Computed values

crystal	space group	system	theory	remark	magnetic moment per atom [μ_B/atom]	observed
tetragonal TiVF6	I4/mmm, no. 139	-	DFT (PBEsol)	-	0.00	-
tetragonal Lu3Co2Zn	P4/mmm, no. 123	on the lattice of Y3Co2Zn	GAM	-	0.14	-
trigonal BaIrGeO6	P312, no. 149	-	TM	-	0.31	-
orthorhombic CdFe2O4	Imma, no. 74	-	HSE03	-	0.00	-
orthorhombic FeWO4Cl	Pmmn, no. 59	spins up-down-up-down	DFT-LDA	-	0.00	-
rhombohedral TiPt2Al4	R-3m, no. 166	-	WC	-	0.10	-
trigonal Co5Pd4Ni	P3m1, no. 156	+2% uniaxial strain along [1-100]	OFR2	-	1.12	-
trigonal V2MoSe2Te4	P3m1, no. 156	on the lattice of Nb2MoSe2Te4	r2SCAN+rVV10	-	0.22	-
orthorhombic Co2Ni3	Immm, no. 71	-	BEEF-vdW	doubtful	1.05	-
MnCo3Ga2	P-3m1	at 1.5 GPa	OFR2	-	0.78	-
rhombohedral InGaCrAlO6	R3, no. 146	spins up-up-down	DFT (PBEsol)	-	0.10	-
Fe2Pd6Au	Fmmm	spins alternating (010) planes	DFT (PBEsol)	-	0.00	-
Hf2Pt2Co2ZnGa	P-4m2	at 3 GPa	r2SCAN meta-GGA	-	0.38	-
orthorhombic Mg3MnO4	Pmmm, no. 47	+0.8% biaxial strain in the (010) plane	DFT-LDA	-	0.00	-
hexagonal Co2B	P63/mmc, no. 194	on the lattice of Pt2B	DFT-LDA	-	0.72	unstrained Co2B (I4/mcm): saturation moment per atom = 0.5222 μB (single crystal, easy-axis spontaneous magnetization from Arrott-Belov plots)
tetragonal TiFe3Al2	P4/mmm, no. 123	-	PBEsol+SOC	-	0.22	-